DFT results

r2SCAN+rVV10 run on InVO4 (indium vanadate) in Cmcm, #63 finished: mean atomic volume = 13.3 Å3/atom [experiment: volume = 13.53 Å³/atom (diffraction)]